We ran HSE06@PBE on dolomite-type MgCdC2O6 (R-3) (-1.5% biaxial strain in the (0001) plane) and found that its computed band-gap energy is 5.4 eV.

We ran PBE on Nb4C3N (Fmm2) and found that its average DOS within approximately ±0.4 eV of the Fermi level is 0.661 states/eV per atom.

When Br2 I1 Rb1 (P4/mmm) is calculated with PBEsol, the density is 2.784 g/cm^3, the average nearest-neighbour interatomic distance is 2.883 Å, the lattice parameter a is 5.090 Å, the c-axis length is 8.570 Å and the average distance from the I site to its 2 nearest neighbors is 3.070 Å. Experimentally, Br2 I1 Rb1 (phase not stated) has a density of 3.84 g/cm³.

We ran vdW-DF-C09 on Nb2S3Se (P-3m1) (P-3m1 order with 20% unlike pairs) (remark: doubtful: it includes the strain energy of another functional's geometry) and found that its formation energy from the elements is -1.2 eV/atom.

We ran PBE on Mo1 N2 Nb1 (P-6m2) (+1.6% uniaxial strain along [0001]) and found that its average DOS within approximately ±0.2 eV of the Fermi level is 0.505 states/eV per atom, its average Fermi velocity is 3.600 10⁵ m/s, its strain-induced change in total energy is 4.217 meV/atom and its uniaxial tensile stress (negative in compression) is 7.993 GPa.

When Hg1 Rb1 Se1 (Cmcm) is calculated with WC, the V/N is 30 A^3/atom.

When ordered Mg0.125Cd0.375Zn0.5O (P3m1) (+2.25% biaxial strain in the (0001) plane) is calculated with PBE, the V/N is 14 A^3/atom.

When Co3 Pd1 Si4 (R3) is calculated with GFN1-xTB (tight binding), the lowest ω_opt(Γ) (< 0 if imaginary) is 121.2 1/cm.

We ran revPBE on As1 Si1 V6 (Pm-3) (remark: doubtful: it includes the strain energy of another functional's geometry) and found that its formation energy from the elements is -0.4 eV/atom.

We ran PBE on face-centered cubic Nb and found that its V/N is 19 A^3/atom. In experiments on Nb (Im-3m), the volume is 18.07 Å³/atom (diffraction).

When Mn3 S4 (Fd-3m) (+1.2% biaxial strain in the (111) plane) is calculated with PBE, the V/N is 18 A^3/atom.

We ran LDA on MnFe5Se6 (P-3m1) (+2.4% biaxial strain in the (0001) plane) (remark: doubtful) and found that its strain-induced change in total energy is 6.835 meV/atom.

When Bi1 Mn6 Sn1 (P-6m2) (-2% biaxial strain in the (11-20) plane) is calculated with PBE, the lattice parameter a is 5.478 Å, the c-axis length is 4.246 Å, the density is 9.710 g/cm^3, the average nearest-neighbour interatomic distance is 2.513 Å, the shortest Sn nearest-neighbour distance is 2.745 Å and the first-shell Sn bond distance (max.) is 2.821 Å.

We ran LDA (VWN) on Cu1 I4 In1 (P-3m1) and found that its computed band-gap energy is 0.0 eV.

We ran GFN1-xTB (tight binding) on ordered Si0.125Ge0.875 (P-43m) (+0.8% biaxial strain in the (111) plane) and found that its strain-induced change in total energy is 1.309 meV/atom and its average in-plane stress (tensile positive) is 1.080 GPa.

When Na3LiBr4 (P-43m) is calculated with PBE0@PBE, the computed band-gap energy is 6.1 eV.

We ran r²SCAN on CsCl-type TaMo and found that its V/N is 17 A^3/atom.

When SrBaTi2O6 (P4/mmm) (+1% biaxial strain in the (001) plane) is calculated with r2SCAN+D3(BJ), the strain-induced change in total energy is 2.830 meV/atom and the average in-plane stress (tensile positive) is 3.640 GPa.

We ran PBE+D3(BJ) on ordered In0.5Ga0.5Se0.5S0.5 (P3m1) and found that its m_e* is 0.12 m0.

We ran HSE06@PBE on CdGeP2 chalcopyrite and found that its computed band-gap energy is 1.6 eV. When it is measured, the band gap is 1.8 eV (chalcopyrite, 298 K).

When Al1 Co3 (Immm) is calculated with PBE, the density is 7.324 g/cm^3, the average nearest-neighbour interatomic distance is 2.458 Å, the lattice parameter a is 2.889 Å, the b-axis length is 3.978 Å, the c-axis length is 8.041 Å and the average distance from the Al site to its 12 nearest neighbors is 2.587 Å.

When ordered RbBr0.75Cl0.25 (Im-3m) is calculated with PBEsol, the lowest ω_opt(Γ) (< 0 if imaginary) is 25.01 1/cm, the average high-frequency dielectric constant is 2.935, the mean long-wavelength refractive index is 1.713 and the birefringence (n_e − n_o) is 0.000.

We ran LAK on bcc In and found that its average DOS within approximately ±0.2 eV of the Fermi level is 0.497 states/eV per atom and its average Fermi velocity is 14.26 10⁵ m/s.

We ran MACE-MPA-0 (machine-learned potential) on Al4 Ni1 Pt3 (R3) (-1.2% biaxial strain in the (0001) plane) and found that its V/N is 14 A^3/atom.

When α-ThSi2-type LaSi2 is calculated with r²SCAN, the V/N is 22 A^3/atom.

We ran PBE on Pb1 Se2 Ta1 (P-6m2) (at 4 GPa) and found that its average DOS within approximately ±0.2 eV of the Fermi level is 0.396 states/eV per atom and its average Fermi velocity is 5.004 10⁵ m/s.

We ran PBE+D3(BJ) on Hf2 S6 Zr1 (P-3m1) and found that its V/N is 22 A^3/atom.

We ran PW91 on N1 Sc1 (Fm-3m) (on the lattice of InN) (remark: doubtful: the gap is so narrow that the bands may be crossed or inverted) and found that its computed smallest direct gap is 1.043 eV. When unstrained N1 Sc1 (rock-salt, Fm-3m) is measured, the smallest direct gap is 2.1 eV.

When CaLaAl2O6 (Fm-3m) is calculated with PBE (remark: without LO-TO splitting), the highest-frequency Γ mode without LO–TO splitting is 755 1/cm.

When cubic perovskite YAlO3 (Pm-3m) is calculated with MACE-MPA-0 (machine-learned potential), the VRH shear modulus G is 128.0 GPa, the VRH Young's modulus is 314.0 GPa, the elastic modulus C11 is 346.2 GPa, the elastic modulus C12 is 113.6 GPa and the elastic modulus C44 is 136.5 GPa.

When Ga1 La1 O3 (Imma) is calculated with PBEsol, the computed band-gap energy is 3.1 eV. Measurements on Ga1 La1 O3 (Pnma) find a band gap of 4.4 eV.

When Sr3MgPtO6 (R-3c) (+0.8% uniaxial strain along [1-100]) is calculated with LDA (remark: doubtful: the differences between the cells may be largely numerical noise or rounding), the directionally averaged hole effective mass (harmonic mean) is 1.716 m0.